Simulation summary

1. MnS2 in Fmm2: DFT (LDA) (remark: without LO-TO splitting) highest optical phonon frequency at Γ 430 cm⁻¹ [lab value: MnS2 (pyrite, Pa-3): highest zone-centre phonon 480 cm⁻¹ (powder, Raman scattering in diamond anvil cell)]